Simulation summary

According to GGA-PBEsol, MgCdSSe (space group Pmm2) has a lowest Γ-point phonon frequency excluding acoustic modes (imaginary reported as negative) of 61.84 cm-1 and an average electronic part of the relative permittivity of 5.522.
In experiments on SrTe (Fm-3m), the smallest direct gap is 3.6 eV (optical spectroscopy). At the HSE06@PBE level, rocksalt strontium monotelluride shows a computed band gap Eg of 2.40 eV.
According to GGA-PBEsol, indium monoiodide (space group Cmcm) has a bulk elastic modulus of 21 GPa.
At the PET-MAD-S 1.6 (machine-learned potential) level, Mg₄HfN₄ (space group P4̄3m) shows an E_f of -0.95 eV/atom.
According to HSE, BaMnAsBi (space group I4̄m2) (on the lattice of BaMnSbBi) (remark: doubtful: the step to a band edge, which was taken from another method's bands, may not hold here) has a computed lowest direct bandgap of 0.598 eV.
According to r²SCAN, lead zirconate titanate 50/50 (space group I4/m) (remark: doubtful) has a me* of 0.84 m0.
According to GGA-PBE, Pb3GeSn2 (space group Imm2) has an atomic volume of 38.3 Å³ per atom.
According to PET-OMat-S (machine-learned potential), CdZn₂O₃ (space group Cm) (+3.6% biaxial strain in the (001) plane) has an atomic volume of 14.4 Å³ per atom.